According to r²SCAN, cobalt digermanide (space group C2/m, #12) has a near-Fermi-level density of states (DOS, window half-width ≈ 0.2 eV) of 0.459 states/eV per atom, an intraband plasma frequency ωp (isotropic average) of 3.803 eV, a direction-averaged resistivity scaling figure of merit (ρ0λ) of 14.85 10⁻¹⁶ Ω m² and a structural energy difference relative to the I4/mcm form of -15.55 meV/atom.
According to SOGGA, ZrSn2 (space group Cmcm, #63) has a calculated band gap of 0.00 eV.
At the LDA level, Ti2Pt2GePb (space group R3m) shows a frequency of the lowest Γ-point optical mode (negative values denote imaginary frequencies) of 73.43 1/cm.
According to PBEsol, VNi5 (space group P-62m) has a near-Fermi-level density of states (DOS, window half-width ≈ 0.2 eV) of 1.062 states/eV per atom, a Voigt–Reuss–Hill shear modulus of 90.70 GPa, a VRH Young's modulus of 241.7 GPa, a C11 of 372.5 GPa, a C12 of 195.3 GPa and a C13 of 148.3 GPa.
According to PBEsol, Sr3CuAg2As3 (space group R32) (at 6 GPa) has a cell volume per atom of 21.6 Å³ per atom.
According to PET-MAD-S 1.6 (machine-learned potential), ScAgPb (space group F-43m, #216) has an incompressibility of 69 GPa.
At the rVV10 level, PbClI (space group Pnma, #62) shows a frequency of the lowest Γ-point optical mode (negative values denote imaginary frequencies) of 17.15 1/cm.
According to r²SCAN, Rb2LiIrI2Br4 (space group C2/m) has a mean separation ⟨d⟩ between bromine and its 2 closest neighbors of 2.591 Å and a mean separation ⟨d⟩ between iodine and its 2 closest neighbors of 2.888 Å.
According to r2SCAN+D3(BJ), LuZrSbO6 (space group P312, #149) has a static dielectric constant ε0 of 16.5.
According to HSE06, NaLiH4O2BrI (space group Pm) (at 8 GPa) has a cell volume per atom of 12.5 Å³ per atom.
At the rVV10 level, W3MoSe8 (space group P-6m2, #187) (-1.2% biaxial strain in the (0001) plane) shows a cell volume per atom of 21.0 Å³ per atom.
According to PBEsol, chromium diarsenide (space group P-6m2, #187) has a Voigt–Reuss–Hill shear modulus of 53.47 GPa, a VRH Young's modulus of 138.2 GPa, a C11 of 145.4 GPa, a C12 of 77.87 GPa, a C13 of 67.15 GPa and a C33 of 333.1 GPa.
According to r²SCAN, Li2SrSe2 (space group P-3m1, #164) has a unit-cell edge length a of 4.329 Å, a lattice parameter c of 7.148 Å, a density ρ of 3.713 g/cm^3 and a nearest-neighbor distance averaged over all atoms of 2.677 Å.
At the HSE06 level, lead chloride (space group P21/m, #11) shows a cell volume per atom of 30.4 Å³ per atom. As measured, PbCl2 (Pnma) has a volume of 25.91 Å³/atom (diffraction).
According to PBEsol, YTi2N3 (space group I4/mmm, #139) (at 1.5 GPa) has a frequency of the lowest Γ-point optical mode (negative values denote imaginary frequencies) of 194.2 1/cm.
At the r²SCAN level, YScS4 (space group P-1, #2) shows a relative permittivity εr (electronic contribution, averaged over directions) of 7.088 and a long-wavelength refractive index n∞ averaged over polarisation directions of 2.662.
At the r2SCAN+SOC level, ZrWTi2Si4 (space group Pm) shows a near-Fermi-level density of states (DOS, window half-width ≈ 0.2 eV) of 0.514 states/eV per atom.
At the rVV10 level, chalcopyrite CuBSe2 (+1.5% uniaxial strain along [110]) shows a calculated minimum direct band gap of 1.384 eV.
According to PBEsol, Sc3Co2Ga (space group P4/mmm, #123) (-2.4% uniaxial strain along [001]) has a near-Fermi-level density of states (DOS, window half-width ≈ 0.2 eV) of 0.502 states/eV per atom, a spin polarisation of the electronic states near the Fermi level of 22.51 %, a largest on-site spin moment of 0.545 Bohr magnetons and a uniaxial stress (+ tensile, − compressive) of -2.415 GPa.
At the HISS level, Cr3Si-type Mo3Sn (remark: without LO-TO splitting) shows a top zone-centre optical mode of 258 1/cm.
According to PBEsol, BaScPdCd (space group R3m, #160) has a frequency of the lowest Γ-point optical mode (negative values denote imaginary frequencies) of 67.65 1/cm.
According to HSE06, KLi2F3 (space group Immm, #71) (+1.6% biaxial strain in the (010) plane, other dimensions held) has a frequency of the lowest Γ-point optical mode (negative values denote imaginary frequencies) of 118.3 1/cm.
At the r2SCAN+SOC level, VPtAl (space group F-43m, #216) shows a cell volume per atom of 16.7 Å³ per atom.
At the PET-MAD-S 1.6 (machine-learned potential) level, bismuth oxyselenide (space group I4/mmm, #139) (+1.5% biaxial strain in the (110) plane) shows an elastic strain energy of 4.069 meV/atom and an average in-plane stress (σxx + σyy)/2 (tensile > 0) of 2.252 GPa.
According to PBEsol0+SOC, SrAsH (space group P21/m, #11) has a frequency of the lowest Γ-point optical mode (negative values denote imaginary frequencies) of 63.45 1/cm.
At the LDA level, Si5GeSn4 (space group I-4m2, #119) (at 2 GPa) shows a cell volume per atom of 24.1 Å³ per atom.
According to SevenNet-l3i5 (machine-learned potential), delta′-niobium nitride (-0.8% uniaxial strain along [0001]) has a frequency of the lowest Γ-point optical mode (negative values denote imaginary frequencies) of 153.8 1/cm.
According to PBEsol, Sb3Ga2PAs4 (space group Imm2, #44) has a ΔEf of 0.11 eV per atom.
According to GFN1-xTB (tight binding), PbSi6C7 (space group R3m, #160) has a calculated minimum direct band gap of 2.454 eV.
At the HLE17 level, B5P2AsBi2 (space group C2, #5) shows a harmonic average of the effective mass of holes over crystal directions of 0.321 mₑ.
At the mBEEF level, HfCo2In (space group Immm) shows a near-Fermi-level density of states (DOS, window half-width ≈ 0.4 eV) of 0.739 states/eV per atom, a spin polarisation of the electronic states near the Fermi level of -24.02 % and a largest on-site spin moment of 1.029 Bohr magnetons.
At the LDA level, SnMo3Se8 (space group R-3, #148) shows a net spin moment of 0.18 μB/atom.